DFT results

B2 AuY | PBE | volume 23.4 Å³/atom [experiment: volume 22.54 Å³/atom (diffraction)]
Pt3Cs2Ge2Si2 (No. 23) | r2SCAN+rVV10 | volume 26.2 Å³/atom
Sn2Cu2Ni2K (No. 166) | r²SCAN | volume 19.9 Å³/atom
α-LiGaO2 (R-3m) | r²SCAN | volume 8.8 Å³/atom [experiment: LiGaO2 (Pna21): volume 10.75 Å³/atom (diffraction)]
FeSi4P4 (No. 1) | r2SCAN+rVV10 | volume 15.8 Å³/atom
Ca6ZrO8 (Fm-3m) | r²SCAN | volume 14.5 Å³/atom
SrNpN2 (R-3m) | r²SCAN | volume 16.5 Å³/atom
chalcopyrite lithium indium telluride | r2SCAN+rVV10 | volume 32.7 Å³/atom
GaZnCo2 (No. 139) | r²SCAN | volume 11.7 Å³/atom
HeAl8 (No. 225), non-spin-polarized | r²SCAN | volume 15.6 Å³/atom
strontium magnesium fluoride (No. 36) | r²SCAN | volume 13.2 Å³/atom [experiment: SrMgF4 (P21): volume 13.31 Å³/atom (298 K, diffraction)]
Na3ON3 (No. 140) | r²SCAN | volume 14.1 Å³/atom
Pb6Rh2Cs (No. 127) | PBE | volume 31.4 Å³/atom
TiNb3WSb4 (Cm) | PBE | volume 21.1 Å³/atom
Cs3ScBr6 (P21/c) | r2SCAN+rVV10 | volume 40.2 Å³/atom
Ag4BaS3 (No. 167) | r2SCAN+rVV10 | volume 24.3 Å³/atom
sulvanite copper niobium sulfide | HSE06+D3 | volume 19.8 Å³/atom [experiment: volume 20.80 Å³/atom (294 K, diffraction)]
Ga3AlO6 (Pna21) | r²SCAN | volume 9.9 Å³/atom
SrIrSi (I41md) | r²SCAN | volume 22.1 Å³/atom
Na3YO2(OH)2 (R-3m) | r²SCAN | volume 11.2 Å³/atom
MoRb3HO4 (No. 140) | r²SCAN | volume 20.6 Å³/atom
PdBaSb (No. 194) | r²SCAN | volume 30.2 Å³/atom
defect chalcopyrite mercury gallium selenide | r²SCAN | volume 26.1 Å³/atom
Ga2Ir2Ba (No. 139) | r²SCAN | volume 20.6 Å³/atom